Q: What does GGA-PBEsol give for Cu3GeTe4 in I-42m, #121?
A: The DOS within ~0.2 eV of EF is 0.420 states/eV per atom.

Task: estimate the r²SCAN result for AuSn5Sb4 in I4/mmm.
Answer: unit-cell edge length a 4.286 Å, c-axis length 30.17 Å, ρ 7.654 g/cc and mean distance to the closest neighbouring atom 2.960 Å

Task: estimate the GGA-PBEsol result for chromium dinitride (CrN2) in P-6m2, #187.
Answer: electron effective mass m* 1.17 m₀

Q: What does r²SCAN give for Au2InSn in Pmmn (started as Pmmn)?
A: The formation energy from the elements is -0.22 eV atom⁻¹.

Task: estimate the HSE result for ordered La4ScSbSe0.5S1.5 in C2/m, #12 (keeping the La8Al2Sb2SeS3 lattice).
Answer: calculated E_gap 0.00 eV

Task: estimate the DFT-LDA result for Ag5Cu3 intermetallic in P2/m, #10.
Answer: DOS within ~0.2 eV of EF 0.309 states/eV per atom

Task: estimate the r²SCAN result for InGa2B2Bi5 in R3m, #160 (ε_biax = +3.6% in the (0001) plane).
Answer: calculated E_gap 0.00 eV

Q: What does N12 give for V3Al in P4/mmm?
A: The θD from the mean sound velocity is 451.7 K.

Task: estimate the HISS result for Ta2Pt9Ni intermetallic in P4/mmm, #123.
Answer: calculated E_gap 0.00 eV

Q: What does GGA-PBEsol give for LuMn6Se8 (lutetium manganese selenide) in Fm-3m, #225 (-1% uniaxial strain parallel to [111]) (remark: not the ground state)?
A: The DOS within ~0.4 eV of EF is 0.893 states/eV per atom, the spin polarisation near the Fermi level is -63.87 %, the largest local magnetic moment (spin contribution) is 3.911 μB, the total energy per atom referenced to zero strain is 0.185 meV per atom and the uniaxial stress (+ tensile, − compressive) is -0.206 GPa.

Q: What does GLLB-SC give for chalcopyrite copper aluminum telluride (ε_biax = +3% in the (001) plane)?
A: The electron effective mass m* is 0.13 m₀.

Task: estimate the PET-OMAD-S (machine-learned potential) result for SnPb7S6Se2 in C2/m, #12 (remark: without LO-TO splitting).
Answer: highest phonon wavenumber at q = 0 (without LO–TO splitting) 214 cm-1

Q: What does GGA-PBEsol give for HgTa2O6 (mercury tantalum oxide) in P4_2/mnm, #136?
A: The elastic stiffness coefficient c33 is 307.8 GPa, the elastic stiffness coefficient c44 is 44.21 GPa, the νH is 0.354, the longitudinal wave velocity of the polycrystalline aggregate is 5.357 km s⁻¹, the transverse wave speed cT in a polycrystalline solid is 2.545 km s⁻¹ and the θD from the mean sound velocity is 364.9 K.

Task: estimate the optPBE-vdW result for Pb3Cd2Se5 (lead cadmium selenide) in R-3m, #166.
Answer: electron effective mass m* 0.18 m₀

Q: What does GGA-PBEsol give for LaTi2FeN (lanthanum titanium iron nitride) in P4/mmm, #123 (external pressure of 3 GPa)?
A: The magnetic moment per atom is 0.30 μ_B/atom.

Q: What does r²SCAN give for IrPdGe (iridium palladium germanide) in P4/nmm, #129 (ε_biax = -1% in the (100) plane)?
A: The c-axis length is 6.185 Å, the ρ is 13.12 g/cc, the mean distance to the closest neighbouring atom is 2.400 Å, the minimum distance from Ir to its nearest neighbors is 2.455 Å, the first-shell Ir bond distance (max.) is 3.041 Å and the perpendicular strain ε⊥ along the (100) normal is 1.177 %.

Task: estimate the GGA-PBEsol result for CdZn4S2Se3 in R3m (-2.4% biaxial strain in the (0001) plane).
Answer: reciprocal of the direction-averaged inverse hole effective mass 0.267 m₀, total energy per atom referenced to zero strain 10.84 meV per atom and average in-plane stress (tensile positive) -3.196 GPa

Task: estimate the DFT-LDA result for Ti2Co3Ir intermetallic in R-3m, #166 (sheared by +3.38% between the [11-20] and [0001] axes).
Answer: DOS within ~0.2 eV of EF 1.417 states/eV per atom

Task: estimate the HSE result for Rh in Fm-3m (+2% uniaxial strain along [110], other dimensions held).
Answer: calculated E_gap 0.00 eV
In experiments on unstrained Rh (Fm-3m), the band gap is 0 eV (a metal, no gap).

Task: estimate the HSE06+D3 result for Ga2In4Te3Se3 in P3m1, #156 (external pressure of 4 GPa).
Answer: calculated direct gap Eg,dir 1.071 eV

Task: estimate the GAM result for Ba4Zr3O10 (barium zirconium oxide) in I4/mmm, #139 (external pressure of 12 GPa).
Answer: calculated direct gap Eg,dir 3.481 eV

Task: estimate the PBEsol+D3(BJ) result for LaFCl2 in P6_3/mmc, #194 (remark: doubtful: it relaxed to a cell whose proportions differ from the given one's by over 8%).
Answer: V/N 21.8 Å³ per atom

Q: What does SCAN give for trinickel silicide (Ni3Si) in Pm-3m, #221 (sheared by +1.2% between the [110] and [001] axes)?
A: The calculated E_gap is 0.00 eV.
In the lab, unstrained Ni3Si (Pm-3m) shows a band gap of 0 eV (metallic, no gap).

Q: What does AM05 give for VRuCoPd intermetallic in Pmmm, #47?
A: The V/N is 12.5 Å³ per atom.

Task: estimate the PBE0 result for ZrSrTeO6 in P312, #149.
Answer: calculated E_gap 5.37 eV

Q: What does HSE give for rock-salt LaN in Fm-3m?
A: The calculated direct gap Eg,dir is 0.748 eV.

Q: What does DD-r²SCANH give for C2Cl4N3P in Cmcm, #63?
A: The calculated direct gap Eg,dir is 6.933 eV.

Q: What does r²SCAN+D3(BJ) give for C8H32N4O16P4 in I-4 (remark: without LO-TO splitting)?
A: The highest phonon wavenumber at q = 0 (without LO–TO splitting) is 3385 cm-1.

Task: estimate the TM result for Ba2ScSe4 (barium scandium selenide) in I4/mmm, #139.
Answer: formation energy from the elements -1.79 eV atom⁻¹

Task: estimate the PBEsol+D4 result for CsHSe in P21/m.
Answer: lowest optical-branch frequency at the BZ center (negative for an imaginary mode) 17.00 cm-1, average high-frequency dielectric constant 3.294 and n_avg (long-wavelength limit, mean over directions) 1.815

Task: estimate the PET-OMat-S+D3(BJ) (machine-learned potential) result for C6H8Cl6Cu2N4 in P-1, #2 (ε_biax = -1.6% in the (001) plane) (remark: not the ground state).
Answer: V/N 12.4 Å³ per atom
As measured, unstrained C6H8Cl6Cu2N4 (P-1) has a volume of 13.16 Å³/atom (293 K, diffraction).

Q: What does r²SCAN+D3(BJ)-ATM give for beta-MoB in Cmcm (-0.8% uniaxial strain along [010]) (remark: doubtful: the k-mesh, or the interpolation on it, may be too coarse)?
A: The DOS within ~0.2 eV of EF is 0.417 states/eV per atom and the mean magnitude of the group velocity on the Fermi surface is 6.045 10⁵ m/s.